First-principles data

ordered Mg0.75Zn0.25S in Cmmm
functional: DFT (PBEsol)
mean electronic dielectric constant ε∞: 6.374
zero-frequency electronic refractive index (directional average): 2.525

ordered NbAs0.5P0.5 in Imm2, (010) surface, 8.5 Å thick film
functional: r2SCAN meta-GGA
surface energy γ: 2.7 J/m2

GaTe, two-dimensional structure
functional: PBE+D4
EA: 3.9 eV

CrPS4, two-dimensional structure
functional: HSE06 hybrid DFT
EA: 4.3 eV

Ga2AlP3 in P3m1, point defect Ge_Ga (site 1 of 2), 1 of 8 replaced
functional: DFT (PBE)
theoretical largest gap near EF: 0.997 eV
theoretical HOMO-LUMO gap: 0.000 eV

LaLuO3 in P21/m, (010) surface, 7.5 Å thick film
functional: r2SCAN meta-GGA
remark: doubtful: the cells may differ in a second way, such as a distortion that only some of them made, so their differences needn't come from the stated change
average nearest-neighbor distance ⟨dNN⟩: 2.189 Å
slab thickness d between the centres of the outermost atoms: 6.154 Å
minimum distance between any two atoms: 2.059 Å

LaSbTe in P4/nmm, (100) surface, 10.9 Å thick film
functional: MS2
remark: doubtful
average DOS within approximately ±0.2 eV of the Fermi level: 0.421 states/eV per atom

NbWMoReS8 in Pmm2
functional: rev-vdW-DF2
average DOS within approximately ±0.4 eV of the Fermi level: 0.418 states/eV per atom
ΔE_mix vs. Pmm2 W2MoReS8 and Pmm2 Nb2MoReS8: -11.26 meV/atom

t-HfO2, (100) surface, 5.4 Å thick film
functional: HSE06@PBE
theoretical Eg^dir: 4.232 eV
experiment: bulk HfO2 (monoclinic, P21/c): smallest direct gap 5.61 eV (powder, 300 K, diffuse reflectance)

PtCu2 in P21/m, (010) surface, 5.4 Å thick film
functional: r2SCAN meta-GGA
surface energy γ: 1.9 J/m2

SiO2 in R32, (10-10) surface, 4.6 Å thick film
functional: DFT (PBE)
theoretical Eg^dir: 3.691 eV
experiment: bulk SiO2 (P42/mnm): optical gap 8.75 eV (single crystal, 290 K, optical absorption threshold)

SrPbTi2O6 in Amm2, point defect V_O^{0} (site 2 of 4), 30-atom simulation cell
functional: DFT (PBEsol)
average outward displacement of the defect's nearest neighbors: 0.116 Å
maximum host-atom displacement: 0.238 Å

Li6ZnCl8 in Fm-3m, neutral Zn-on-Li antisite, 30-atom cell
functional: PBEsol+D3
theoretical largest gap near EF: 3.480 eV
theoretical HOMO-LUMO gap: 0.000 eV

PtS2 in P-3m1, sheet, 1 layer
functional: PBE+D3(BJ)
EA: 4.5 eV

Ti5NbN6 in C2/m
functional: DFT (PBEsol)
V/N: 10 Å³ per atom

TiZrCN in P4/mmm, Nb substituting for Ti, 1 in 8
functional: DFT (PBEsol)
average DOS within approximately ±0.4 eV of the Fermi level: 0.329 states/eV per atom